{"formula": "hexagonal tantalum disilicide", "measured": "shear modulus = 151 GPa (295 K, resonant ultrasound spectroscopy), Young's modulus = 357 GPa, C11 = 375.3 GPa (resonant ultrasound spectroscopy), C12 = 78.4 GPa (resonant ultrasound spectroscopy), C13 = 90.1 GPa (resonant ultrasound spectroscopy)", "xc": "r2SCAN", "density of states within about 0.2 eV of the Fermi level [states/eV per atom]": 0.329, "shear modulus (Hill average) [GPa]": 157.0, "Young's modulus (Hill average) [GPa]": 371.8, "elastic constant C11 [GPa]": 384.3, "elastic constant C12 [GPa]": 75.21, "elastic constant C13 [GPa]": 92.18}
{"formula": "MoTaSe3Te", "sg": "P3m1", "xc": "LDA", "density of states within about 0.2 eV of the Fermi level [states/eV per atom]": 0.603}
{"formula": "Rh2LuAs2", "sg": "P4/nmm", "xc": "WC", "density of states within about 0.2 eV of the Fermi level [states/eV per atom]": 0.498}
{"formula": "Ag2AuSb", "sg": "P-6m2", "xc": "r2SCAN", "density of states within about 0.2 eV of the Fermi level [states/eV per atom]": 0.331}
{"formula": "titanium monosilicide", "sg": "Cmmm", "measured": "TiSi (Pnma): Young's modulus = 214.84 GPa", "xc": "LDA", "density of states within about 0.2 eV of the Fermi level [states/eV per atom]": 0.524, "mean Fermi velocity [10⁵ m/s]": 4.513, "shear modulus (Hill average) [GPa]": 63.90, "Young's modulus (Hill average) [GPa]": 168.0, "Poisson's ratio (Hill average)": 0.315, "longitudinal speed of sound in a polycrystal [km/s]": 7.188}
{"formula": "Ga3NPAs", "sg": "P3m1", "xc": "revTPSS", "density of states within about 0.2 eV of the Fermi level [states/eV per atom]": 0.088}
{"formula": "Ru2GeSi", "sg": "P4/mmm", "case": "biaxial ε_∥ = +1%, (110) plane", "xc": "r2SCAN", "density of states within about 0.2 eV of the Fermi level [states/eV per atom]": 0.156, "energy relative to the unstrained cell [meV/atom]": 2.828, "mean in-plane stress, positive in tension [GPa]": 3.445}
{"formula": "rock-salt TiN", "sg": "Fm-3m", "case": "+1% uniaxial strain along [110], other dimensions held", "xc": "PBEsol", "density of states within about 0.2 eV of the Fermi level [states/eV per atom]": 0.409, "mean Fermi velocity [10⁵ m/s]": 7.219, "energy relative to the unstrained cell [meV/atom]": 1.480, "uniaxial stress, positive in tension [GPa]": 5.410}
{"formula": "RuWTa", "sg": "P3m1", "xc": "r2SCAN", "density of states within about 0.2 eV of the Fermi level [states/eV per atom]": 0.915, "mean Fermi velocity [10⁵ m/s]": 4.431}
{"formula": "simple cubic silicon", "case": "biaxial ε_∥ = -2%, (111) plane", "xc": "GFN1-xTB (tight binding)", "density of states within about 0.2 eV of the Fermi level [states/eV per atom]": 0.605, "mean Fermi velocity [10⁵ m/s]": 8.175, "energy relative to the unstrained cell [meV/atom]": 9.251, "mean in-plane stress, positive in tension [GPa]": -4.203}
{"formula": "Pb3Na", "sg": "Pm-3m", "xc": "PBE", "remark": "doubtful: the k-mesh, or the interpolation on it, may be too coarse", "density of states within about 0.2 eV of the Fermi level [states/eV per atom]": 0.507}
{"formula": "NbLuSe6", "sg": "Pm", "case": "external pressure of 2 GPa", "xc": "PBEsol", "density of states within about 0.2 eV of the Fermi level [states/eV per atom]": 0.244}